First-principles data

formula, symmetry, method, result, experiment
AlB2-type TaB2, P6/mmm, BEEF-vdW, "resistivity times mean free path, ρλ (along c) 5.600 10⁻¹⁶ Ω m²", -
Cs2HfI6, Fm-3m, PET-MAD-S 1.6 (machine-learned potential), volume 44.7 Å³ per atom, volume 43.46 Å³/atom (diffraction)